Simulation summary

PBEsol run on wurtzite SiC finished: V/N = 10.4 Å3/atom; vs experiment: volume 10.34 Å³/atom (diffraction)
PET-MAD-S 1.6 (machine-learned potential) run on GaN finished: V/N = 11.4 Å3/atom; vs experiment: volume 11.52 Å³/atom (diffraction)
PET-MAD-S 1.6+D3(BJ) (machine-learned potential) run on Cd2ZnS2Se [Imm2] finished: V/N = 24.0 Å3/atom
PBE run on TiWO5 [Pmn21], -1% uniaxial strain along [010] finished: V/N = 13.4 Å3/atom
r2SCAN run on ordered In1.5Al0.5BSb3 [C222] finished: V/N = 27.8 Å3/atom
vdW-DF-cx run on ordered Hf0.5Zr0.5O2 [P-4m2] finished: V/N = 11.1 Å3/atom
PBE run on ordered AlAs0.25P0.75 [P-43m] finished: V/N = 21.5 Å3/atom
PBE+U run on BaLaNiO4 [Cmcm] finished: V/N = 14.2 Å3/atom
SevenNet-l3i5 (machine-learned potential) run on CuIn2Al3O8 [Cm], (001) biaxial strain, ε = -0.8% finished: V/N = 11.3 Å3/atom
PET-OMat-S (machine-learned potential) run on NbMnB [P-62m] finished: V/N = 11.2 Å3/atom
PET-MAD-S 1.6 (machine-learned potential) run on Si3Ge2C3 [Cmm2], (001) biaxial strain, ε = +1.5% finished: V/N = 13.6 Å3/atom
r2SCAN+D3(BJ) run on LiCl [Fm-3m], P = 3 GPa (remark: doubtful) finished: V/N = 14.9 Å3/atom; vs experiment: LiCl (Fm-3m) at ambient pressure: volume 17.00 Å³/atom (diffraction)